Compound, Symmetry, Case, Functional, Remark, Cell volume per atom [Å^3/atom], measured
KO2Sc, #129, -, PET-OMAD-S (machine-learned potential), -, 16, -
MnSe2Zn, #115, -, LDA+U, -, 22, -
CHf2N2Zr, #156, -, r²SCAN+SOC, -, 12, -
Cu4SSeTe2, #156, biaxially strained by +3% in the (10-10) plane, MACE-MPA-0 (machine-learned potential), -, 23, -
AgAlSe2, #156, uniaxially strained by -1.5% along [1-100], revTPSS, -, 21, unstrained AgAlSe2 (I-42d): volume = 23.83 Å³/atom (diffraction)
GeSi2Sn2, #166, -, hybrid DFT (HSE06), -, 26, -
AsIn4N3, #156, -, SOGGA, -, 18, -
GeMg3O8Zn3, #12, -, r²SCAN+D3(BJ), -, 10, -
CsK2Sb, #225, biaxially strained by -2% in the (001) plane, DFT-PBEsol, -, 38, -
BaGa2LaZn2, #164, -, DFT (r2SCAN), -, 26, -
trigonal BaSi2, #164, -, MS2, -, 25, volume = 25.20 Å³/atom (diffraction)
Al2Mn, #123, -, rev-vdW-DF2, doubtful: the cell isn't fully relaxed, 16, -
Ba3O9SnTi2, #164, -, DFT (r2SCAN), -, 13, -
AgCuSe4SiZn, #82, biaxially strained by -0.5% in the (100) plane, HSE12, -, 23, -
YGa4AlN6, P3m1, -, DFT (LDA), -, 12, -
AsGaIn4Sb4, #44, -, PBE0, -, 32, -
AlF6Sb, #148, -, DFT-PBEsol, -, 14, -
Sc2Se2Te, #71, -, DFT-PBEsol, -, 26, -
Hf2TeSe, Pc, -, DFT (r2SCAN), -, 22, -
GeHfO4, #141, -, DFT (LDA), -, 11, GeHfO4 (I41/a): volume = 10.34 Å³/atom (diffraction)
S2TeY2, #164, -, DFT (LDA), -, 25, -
C3Mg2N6Zn, #12, under 4 GPa pressure, DFT-PBEsol, -, 10, -
Be2SSe, #115, -, PET-OMat-S+D3(BJ) (machine-learned potential), -, 15, -
B6MgTi2, #191, -, MS-B86bl, -, 9, -
GeIn4O8Zn, #160, -, DFT-PBEsol, -, 13, -
Al5GaP6, #21, -, rev-vdW-DF2, -, 21, -
InAl6Sb3As4, C2/m, -, SOGGA, -, 21, -
CuInSb2, #65, -, DFT-PBEsol, -, 24, -
SrTa2O6, P-31m, -, optB86b-vdW, -, 14, SrTa2O6 (Pnma): volume = 13.12 Å³/atom (diffraction)
NiSe, #225, -, hybrid DFT (HSE06), -, 15, NiSe (P63/mmc): volume = 15.55 Å³/atom (diffraction)
K2Li2SeTe, #99, -, PBEsol+D3(BJ), -, 25, -
HgS3Se3Zn5, #156, -, hybrid DFT (HSE06), -, 23, -